Calculated properties

| crystal | symmetry | case | theory | volume per atom [Å^3/atom] | experimental value |
|---|---|---|---|---|---|
| NbAu5 | Cmmm | +1% biaxial strain in the (001) plane | PET-OMat-S (machine-learned potential) | 18.1 | - |
| Pb5SSe4 | Immm | - | DFT (PBEsol) | 27.8 | - |
| NaGaO2 | P63/mmc | - | MACE-MPA-0 (machine-learned potential) | 12.7 | NaGaO2 (Pna21): volume = 13.12 Å³/atom (diffraction) |
| LiAlO2 | Cm, #8 | - | hybrid DFT (HSE06) | 11.5 | LiAlO2 (P41212): volume = 10.43 Å³/atom (345 K, diffraction) |